Computed values

| Compound | Space group | System | Functional | Remark | Result | expt. |
|---|---|---|---|---|---|---|
| Ra2CaPtO6 (radium calcium platinum oxide) | Fm-3m | Cl atom occupying an O lattice site (ClO), site fraction 1/24 | DFT-r2SCAN | - | a-axis length 8.551 angstrom; mean shortest interatomic distance from the doping site 2.265 angstrom; volume change per atom 2.997 % | - |
| PdPtSn | P31m | neutral C interstitial, 27-atom cell, from the pure elements | GAM | doubtful: it includes the strain energy of another functional's geometry | defect formation enthalpy ΔHf 4.68 eV | - |
| Bi2Sb2SeTe5 | P2/m | - | HLE16 | - | reciprocal of the direction-averaged inverse hole effective mass 0.202 m₀; median of the energy distribution of optical transitions 2.211 eV | - |
| Ti2IrAl8 | P4/mmm | - | DFT-r2SCAN | - | a-axis length 4.079 angstrom; lattice constant c 10.55 angstrom; mass density 4.768 g/cc; nearest-neighbor distance averaged over all atoms 2.655 angstrom; mean Ti–neighbor distance (12 nearest neighbors) 2.836 angstrom | - |
| CsPdCl3 (cesium palladium chloride) | Ibam | Au atom occupying a Pd lattice site (AuPd), site fraction 1/8 | DFT-HSE06 | - | theoretical gap between the highest occupied and lowest unoccupied levels 1.794 eV; net spin magnetic moment per cell 1 Bohr magnetons; maximum local spin moment 0.442 Bohr magnetons | - |
| ScSb3Se4Te2 | Pm | sheet, 1 layer | rVV10 | doubtful | E_vac − E_CBM 3.99 eV | - |
| GeSiCSn | I212121 | neutral Ge-on-Sn antisite, 32-atom cell, from the pure elements | PBEsol+D3(BJ) | doubtful: it includes the strain energy of another functional's geometry | defect formation enthalpy ΔHf -0.11 eV | - |
| Sc2HfS4 | Cmmm | neutral H interstitial, 28-atom cell | DFT-r2SCAN | - | density of electronic states g(E) within roughly 0.4 eV on either side of the Fermi level 0.383 states/eV per atom | - |
| CuNb2Se6 (copper niobium selenide) | C2/m | - | rVV10 | - | V/N 22.8 A^3/atom | - |
| TaOsSb (tantalum osmium antimonide) | F-43m | - | DFT-PBEsol | - | reciprocal of the direction-averaged inverse hole effective mass 0.540 m₀; arithmetic mean of the Voigt and Reuss shear moduli 79.70 GPa; aggregate Young's modulus Y (VRH) 211.8 GPa; elastic stiffness constant C11 306.5 GPa; elastic stiffness constant C12 155.5 GPa | - |
| pilsenite (Bi4Te3) | - | (11-20) facet, slab thickness = 6.7 Å | DFT-r2SCAN | - | work function 4.42 eV | - |
| YAlC (yttrium aluminum carbide) | Cmcm | - | rMS-RPBEl | doubtful: it includes the strain energy of another functional's geometry | formation energy from the elements -0.48 eV atom⁻¹ | - |
| BiSbSe2Te | P21/m | freestanding sheet, thickness 1 layer | HISS+SOC | - | theoretical lowest direct band-gap energy E_dir 1.241 eV | bulk BiSbSe2Te (alloy, R-3m): band gap = 0.16 eV (300 K, onset of infrared transmittance) |
| Na2ThAg2Se4 (sodium thorium silver selenide) | C2/m | (001) facet, slab thickness = 13.9 Å | SevenNet-0 (machine-learned potential) | - | surface formation energy 0.15 J/m2 | - |
| intermetallic Cu4ZnSn | F-43m | Ga atom occupying a Sn lattice site (GaSn), site fraction 1/4 | DFT-PBEsol | doubtful | ΔE_sub 0.26 eV | - |
| intermetallic Ag3Cu4 | I4/mmm | (100) facet, slab thickness = 5.7 Å | DFT-r2SCAN | doubtful: the cells may differ in a second way, such as a distortion that only some of them made, so their differences needn't come from the stated change | vertical distance between the film's topmost and bottommost nuclei 5.012 angstrom | - |
| Ga5AlN3As3 | P3m1 | Sn substituting for Ga (site 5 of 5), 1 in 15 | DFT-HSE06 | doubtful: it includes the strain energy of another functional's geometry | ΔE_sub 2.01 eV | - |
| FrAg2CuSe2 | C2/m | Mg substituting for Ag, 1 in 8 | DFT-HSE06 | - | theoretical largest energy gap near the Fermi level 1.952 eV; net spin magnetic moment per cell 1 Bohr magnetons; maximum local spin moment 0.066 Bohr magnetons | - |
| Ca2Ni2Ge (calcium nickel germanide) | C2/c | (100) facet, slab thickness = 8.9 Å | DFT-HSE06 | doubtful: it includes the strain energy of another functional's geometry | surface formation energy 0.89 J/m2 | - |
| KCrSeTe | R3m | neutral Te-site vacancy (VTe), supercell of 28 atoms | PBEsol+DMFT | - | largest local d moment surviving at long times in the paramagnet 3.917 Bohr magnetons; highest instantaneous on-site magnetic moment of the d electrons 4.043 Bohr magnetons | - |
| NiCl2 (nickel(II) chloride) | P63mc | Se atom occupying a Cl lattice site (SeCl) (site 2 of 2), site fraction 1/16 | DFT (LDA) | - | net spin magnetic moment per cell 15 Bohr magnetons; maximum local spin moment 1.380 Bohr magnetons | - |
| intermetallic Ru5AuGa6 | Immm | - | DFT-r2SCAN | - | V/N 13.8 A^3/atom | - |
| intermetallic Co2NiCuAl4 | Amm2 | Ga atom occupying an Al lattice site (GaAl) (site 1 of 2), site fraction 1/16 | GAM | - | ΔE_sub -0.02 eV | - |
| TaNbP2 (tantalum niobium phosphide) | Pc | (010) facet, slab thickness = 14.1 Å | DFT-PBEsol | - | surface formation energy 2.62 J/m2 | - |
| La2AsSb | R-3m | P substituting for Sb, 1 in 7 | DFT-r2SCAN | - | ΔE_sub -0.40 eV | - |
| BaTeS3 | Pnma | - | DFT-HSE06 | - | a-axis length 7.545 angstrom; b-axis length 6.968 angstrom; lattice constant c 11.09 angstrom; mass density 4.116 g/cc; nearest-neighbor distance averaged over all atoms 2.542 angstrom; separation of the closest pair of atoms 2.352 angstrom | - |
| SnSiGe2 | P1 | neutral Sn-on-Si antisite defect (SnSi) (site 4 of 4), 32 atoms per supercell, pure elements as reference | DFT-r2SCAN | - | defect formation enthalpy ΔHf 0.10 eV | - |
| ScInN2 | P-4m2 | neutral In-on-Sc antisite, 32-atom cell, from the pure elements | DFT-HSE06 | doubtful: it includes the strain energy of another functional's geometry | defect formation enthalpy ΔHf 3.71 eV | - |
| SrAl2As2 (strontium aluminum arsenide) | P63/mmc | (11-20) facet, slab thickness = 6.0 Å | DFT-r2SCAN | - | work function 3.98 eV | - |
| intermetallic Pd4Au4Bi | - | (100)-oriented film, approximately 9 Å thick, indexed in the ordered unit cell, with Li on the outermost Au sites | HISS | - | density of electronic states g(E) within roughly 0.2 eV on either side of the Fermi level 0.353 states/eV per atom | - |
| La4YCu5 | P4/mmm | (110) surface, 10.0 Å film | DFT-HSE06 | doubtful: it includes the strain energy of another functional's geometry | surface formation energy 0.83 J/m2 | - |
| BeZn3SeTe3 | Cm | - | DFT-HSE06 | - | V/N 25.8 A^3/atom | - |